1. CsLaGeS₄ in P2₁/m: HSE06 theoretical least direct gap 3.50 eV, theoretical band gap with spin-orbit coupling 3.29 eV [experiment: CsLaGeS4 (P212121): band gap 3.6 eV]
2. Zn₄Si₂O₇(OH)₂ in Cm: r2SCAN mean Bader charge (Zn) 1.37 e, mean Bader charge (H) 0.59 e, mean Bader charge (Si) 3.32 e, mean Bader charge (O) -1.48 e